OsO2 (P42/mnm): calculated and measured properties

Thermal expansion at 300 K. Calculations give 2.361 10⁻⁶/K with PET-OMAD-S (machine-learned potential) and 2.355 10⁻⁶/K with GGA-PBEsol. Measurements give 0 10⁻⁶/K (rutile, along c, 298 K).

Cohesive energy. Calculations give 5.47 eV/atom with the RPA on formation and cohesion (on r2SCAN's orbitals), 5.47 eV/atom with RPA, on the r2SCAN structure, 5.78 eV/atom with GGA-PBE and 5.65 eV/atom with r²SCAN. In the lab it is 5.47 eV per atom (heats of formation).

Volume. Calculations give 11.14 Å³/atom with rVV10, 10.9 Å³/atom with PW91, 10.74 Å³/atom with revPBE+D3, 10.83 Å³/atom with GGA-PBE, 10.71 Å³/atom with HSE, 10.55 Å³/atom with GGA-PBEsol, 10.53 Å³/atom with AM05, 10.62 Å³/atom with r²SCAN, 10.72 Å³/atom with PBE0, 10.73 Å³/atom with optB86b-vdW, 10.63 Å³/atom with PET-MAD-S 1.6 (machine-learned potential), 10.62 Å³/atom with vdW-DF-cx, 10.33 Å³/atom with LDA and 10.95 Å³/atom with PET-OMat (a learned potential that was trained on PBE), at its own relaxed structure and not DFT's. In the lab it is 10.75 Å³/atom (diffraction).